Calculated properties

hybrid DFT (HSE06) run on Gd3Cu3Sb4 (I-43d) finished: computed largest Eg near the Fermi energy = 0.420 eV, computed highest occupied to lowest unoccupied eigenvalue gap = 0.420 eV, maximum atom-resolved spin moment = 7.071 μB
hybrid DFT (HSE06) run on zinc thiogallate (ZnGa2S4) (P-42m, tetragonal), Ag_Zn, 1-in-4 replacement (remark: doubtful: a hybrid seldom loses a moment, so this one has probably kept a false state from its start) finished: computed largest Eg near the Fermi energy = 2.823 eV, computed highest occupied to lowest unoccupied eigenvalue gap = 0.000 eV, M_tot per cell = 0.000 μB, maximum atom-resolved spin moment = 0.000 μB
DFT-PBEsol run on Zn2Cd5S4Se3 (R3m, rhombohedral), neutral V_Se (site 2 of 3), cell size N_atoms = 42 (remark: doubtful: this method may have relaxed the cell to another structure than the given one) finished: computed largest Eg near the Fermi energy = 0.646 eV, computed highest occupied to lowest unoccupied eigenvalue gap = 0.646 eV
r²SCAN+rVV10 run on AgCaSeCl (R-3m, rhombohedral), Cd_Ag, 1-in-8 replacement (remark: doubtful: the moment doesn't fit the electron count, so bands are partly filled on this k-mesh) finished: computed largest Eg near the Fermi energy = 1.537 eV, computed highest occupied to lowest unoccupied eigenvalue gap = 0.000 eV
evGW0@r²SCAN run on Mg2SrH6 (P4/mmm, tetragonal) finished: computed largest Eg near the Fermi energy = 5.115 eV, computed highest occupied to lowest unoccupied eigenvalue gap = 5.115 eV
hybrid DFT (HSE06) run on PtHfSr2O6 (C2/m, monoclinic), neutral O_i, cell size N_atoms = 30 finished: computed largest Eg near the Fermi energy = 3.627 eV, computed highest occupied to lowest unoccupied eigenvalue gap = 3.627 eV
PBE0-1/3 run on double perovskite WCoCa2O6, neutral V_O (site 1 of 3), cell size N_atoms = 40 finished: computed largest Eg near the Fermi energy = 1.694 eV, computed highest occupied to lowest unoccupied eigenvalue gap = 1.521 eV, M_tot per cell = 10 μB, maximum atom-resolved spin moment = 2.717 μB
DFT-PBEsol run on Rb2CuAuCl2Br4 (I4/mmm), S substituting for Br, 1 in 12 finished: computed largest Eg near the Fermi energy = 1.131 eV, computed highest occupied to lowest unoccupied eigenvalue gap = 0.000 eV
B3LYP run on SrI4 (P-1) finished: computed largest Eg near the Fermi energy = 2.648 eV, computed highest occupied to lowest unoccupied eigenvalue gap = 2.648 eV
hybrid DFT (HSE06) run on Pd2GeO6, two-dimensional crystal finished: computed largest Eg near the Fermi energy = 3.376 eV, computed highest occupied to lowest unoccupied eigenvalue gap = 3.376 eV
DFT (LDA) run on ordered In0.5Ga0.5N (P-4m2, tetragonal), neutral In_Ga, cell size N_atoms = 32 finished: computed largest Eg near the Fermi energy = 0.284 eV, computed highest occupied to lowest unoccupied eigenvalue gap = 0.284 eV; vs observed: In0.5Ga0.5N (alloy, wurtzite, P63mc): band gap = 1.75 eV (film, 295 K, optical absorption)
hybrid DFT (HSE06) run on Al2In2ScN5 (Imm2, orthorhombic), Cd_Al, 1-in-10 replacement finished: computed largest Eg near the Fermi energy = 1.370 eV, computed highest occupied to lowest unoccupied eigenvalue gap = 1.225 eV, M_tot per cell = 1 μB, maximum atom-resolved spin moment = 0.583 μB
r²SCAN+rVV10 run on Al3GaBAs5 (R3m, rhombohedral), Sn_Ga, 1-in-4 replacement finished: computed largest Eg near the Fermi energy = 0.568 eV, computed highest occupied to lowest unoccupied eigenvalue gap = 0.000 eV
DFT-PBEsol run on Bi2Ba2Se5 (P-3m1, trigonal) finished: computed largest Eg near the Fermi energy = 0.430 eV, computed highest occupied to lowest unoccupied eigenvalue gap = 0.430 eV
HISS run on chalcopyrite magnesium silicon arsenide, Fe_Si, 1-in-8 replacement finished: computed largest Eg near the Fermi energy = 1.216 eV, computed highest occupied to lowest unoccupied eigenvalue gap = 0.000 eV, M_tot per cell = 4 μB, maximum atom-resolved spin moment = 3.723 μB; vs observed: undoped MgSiAs2 (I-42d): band gap = 1.83 eV
hybrid DFT (HSE06) run on Bi2ZnK4 (C222_1, orthorhombic), As_Bi, 1-in-8 replacement finished: computed largest Eg near the Fermi energy = 0.957 eV, computed highest occupied to lowest unoccupied eigenvalue gap = 0.957 eV